- magnesium silicide in Fm-3m: DFT-r2SCAN cell volume per atom 21.1 A^3/atom; vs lab value: volume = 21.22 Å³/atom (diffraction)